Compound & Symmetry & System & Functional & Remark & Result & experiment \\
\hline
Cu$_{2}$InO$_{4}$Sc & C2/m, monoclinic & +1.5% strain along the [001] axis, no transverse cell relaxation & DFT-r2SCAN & - & electron effective mass 0.54 m₀ & - \\
AlBN$_{4}$Y$_{2}$ & Pm, monoclinic & - & DFT-PBEsol & - & computed electronic band gap 0.33 eV & - \\
tungsten digermanide (WGe$_{2}$) & I4/mmm, tetragonal & +1.5% strain along the [001] axis, no transverse cell relaxation & MACE-MPA-0 (machine-learned potential) & - & strain energy per atom 3.338 meV atom⁻¹; tension-positive uniaxial stress 4.398 GPa & - \\
CNTiV & R3m, rhombohedral & +2% strain along the [1-100] axis, no transverse cell relaxation & GFN1-xTB (tight binding) & - & strain energy per atom 4.748 meV atom⁻¹; tension-positive uniaxial stress 7.565 GPa & - \\
zinc-blende PbTe & F-43m & - & DFT (LDA) & doubtful: the cell is unstable against strain in DFT & second-order elastic constant C$_{11}$ 30.62 GPa; second-order elastic constant C$_{12}$ 29.30 GPa; second-order elastic constant C$_{44}$ -8.51 GPa & - \\
Fe3Co & Pmm2 & - & PET-OMat-S (machine-learned potential) & - & cell volume per atom 10.5 Å³ per atom & - \\
AuF$_{4}$Fe & I4/mcm, tetragonal & - & DFT-r2SCAN & - & maximum spin magnetic moment on a single atom 4.230 μB & - \\
Au2ClBr & I41md & -3.6% biaxial strain in the (001) plane, other dimensions held & DFT-PBE & - & avg. NN distance r$_{NN}$ 2.355 Å; distance from bromine to the closest atom in its first coordination shell 2.436 Å; longest Br–neighbour distance in the first coordination sphere 2.436 Å & - \\
tungsten disulphide (WS$_{2}$) & P6$_{3}$/mmc, hexagonal & (0001) biaxial strain, ε$_{∥}$ = +1.6%, ε$_{⊥}$ = 0 & PBE+D3(BJ) & - & ε$_{s}$ 11.7 & - \\
hexagonal gallium(III) phosphide & - & ε$_{biax}$ = +2% in the (0001) plane & GW (G0W0 from PBE) & - & computed electronic band gap 1.52 eV & GaP (wurtzite, P63mc): band gap 2.13 eV (nanostructure, 4 K) \\
zincochromite (zinc chromite) & - & ε$_{biax}$ = +1.2% in the (001) plane & rigid-ion Morse (force field) & not the ground state & strain energy per atom 2.267 meV atom⁻¹; ⟨σ$_{∥}$⟩ (tension positive) 2.868 GPa & - \\
InN$_{5}$Sc$_{3}$Y & Cm, monoclinic & - & PET-OMat-S+D3(BJ) (machine-learned potential) & without LO-TO splitting & top zone-centre optical mode 596 1/cm & - \\
NaO$_{5}$V$_{2}$ & Pmmn, orthorhombic & - & DFT-PBEsol & - & total magnetic moment per atom 0.12 μB/atom & - \\
Co$_{3}$LiNa$_{2}$O$_{6}$ & C2/m, monoclinic & ε$_{biax}$ = -3% in the (001) plane & PET-OMat-S (machine-learned potential) & - & cell volume per atom 8.9 Å³ per atom & - \\
LuO$_{14}$Sc$_{5}$Ta$_{2}$ & C2, monoclinic & ε$_{biax}$ = +3.6% in the (001) plane & DFT-PBE & - & computed direct band gap 3.457 eV & - \\
K2NiF4-type strontium orthostannate & I4/mmm, tetragonal & - & DFT-PBEsol & - & electron effective mass 0.35 m₀ & - \\